DFT results

Q: What does GW (G0W0 from PBE) give for B1 In3 N4 (Pm)?
A: The computed smallest valence-to-conduction band gap at the same k-point is 0.590 eV.

Q: What does r²SCAN give for Ca4 O6 Pt1 (R-3c)?
A: The computed smallest valence-to-conduction band gap at the same k-point is 2.857 eV.

Q: What does HSE06 give for a sheet of InS?
A: The computed smallest valence-to-conduction band gap at the same k-point is 2.955 eV.

Q: What does HSE06@PBE give for O2 Pb1 Sn1 (Cmc2_1) (+1.5% equibiaxial strain in (001))?
A: The computed smallest valence-to-conduction band gap at the same k-point is 2.464 eV.

Task: estimate the HSE06 result for NaCl-type strontium telluride (uniaxially strained by -2.4% along [001]).
Answer: computed smallest valence-to-conduction band gap at the same k-point 3.130 eV
Experiment gives unstrained SrTe (Fm-3m) a smallest direct gap of 3.6 eV (optical spectroscopy).

Q: What does PBE0 give for In1 N4 Sc1 Y2 (I4/mmm) (under biaxial strain of +2% in the (110) plane, other dimensions fixed)?
A: The computed smallest valence-to-conduction band gap at the same k-point is 1.658 eV.

Task: estimate the HSE06 result for Hg1 O2 Zn1 (P3m1).
Answer: computed smallest valence-to-conduction band gap at the same k-point 0.359 eV

Q: What does HSE06 give for As1 In3 P2 (I-4m2) (-0.8% equibiaxial strain in (100))?
A: The computed smallest valence-to-conduction band gap at the same k-point is 1.060 eV.

Task: estimate the LDA result for Al2SeS (P-6m2) (+2.4% biaxial strain in the (0001) plane).
Answer: computed smallest valence-to-conduction band gap at the same k-point 1.651 eV

Q: What does optB88-vdW give for GaAlSeS (P3m1) (+2.4% biaxial strain in the (0001) plane, other dimensions held)?
A: The computed smallest valence-to-conduction band gap at the same k-point is 1.200 eV.

Q: What does LDA give for potassium hydrogen sulfide (KHS) (P2_1/m)?
A: The computed smallest valence-to-conduction band gap at the same k-point is 3.041 eV.

Q: What does GGA-PBEsol give for lithium sulphide (Li2S) (Pn-3m)?
A: The computed smallest valence-to-conduction band gap at the same k-point is 3.056 eV.

Task: estimate the GGA-PBE result for Mg3SeTe2 (P3m1) (+1% biaxial strain in the (0001) plane).
Answer: computed smallest valence-to-conduction band gap at the same k-point 1.937 eV

Task: estimate the HSE06@PBE result for Ge1 O6 Si2 (C222) (uniaxially strained by +2% along [001]).
Answer: computed smallest valence-to-conduction band gap at the same k-point 6.519 eV

Task: estimate the HSE03 result for a 2D slab of S1 Se1 W1.
Answer: computed smallest valence-to-conduction band gap at the same k-point 2.071 eV

Q: What does HSE06@PBE give for Ba1 Ga1 Li1 P2 (I-4m2) (uniaxially strained by +2% along [001])?
A: The computed smallest valence-to-conduction band gap at the same k-point is 1.353 eV.

Q: What does GW (G0W0 from PBE) give for MgO (Fm-3m) (-2.4% uniaxial strain along [111])?
A: The computed smallest valence-to-conduction band gap at the same k-point is 7.676 eV.
Experiment gives unstrained MgO (rock-salt, Fm-3m) a band gap of 7.8 eV (approximate).

Q: What does PBE+D3 give for Br4 Cd1 Hg1 (P-4m2) (+1% equibiaxial strain in (001))?
A: The computed smallest valence-to-conduction band gap at the same k-point is 1.649 eV.

Task: estimate the PBE+D3(BJ) result for Cd3 O8 Sn5 (Imm2).
Answer: computed smallest valence-to-conduction band gap at the same k-point 0.335 eV

Task: estimate the HSE06@PBE result for alpha-Si3N4 (P31c) (-3% uniaxial strain along [1-100]).
Answer: computed smallest valence-to-conduction band gap at the same k-point 6.310 eV
In the lab, unstrained Si3N4 (P31c) shows an optical gap of 5.6 eV (powder, diffuse reflectance edge).

Q: What does revPBE give for ScInAl4N6 (Cm) (+0.75% biaxial strain in the (010) plane)?
A: The computed smallest valence-to-conduction band gap at the same k-point is 3.128 eV.

Q: What does HSE06 give for a 2D slab of Hf3 Se8 Ti1 (uniaxial strain εyy = +1%, y in-plane and ⊥ shortest lattice vector)?
A: The computed smallest valence-to-conduction band gap at the same k-point is 0.958 eV.

Task: estimate the B3LYP result for Cd5 S4 Se1 (I-4m2).
Answer: computed smallest valence-to-conduction band gap at the same k-point 2.221 eV

Task: estimate the HSE06@PBE result for Ge1 O2 Pb1 (P4/nmm).
Answer: computed smallest valence-to-conduction band gap at the same k-point 2.402 eV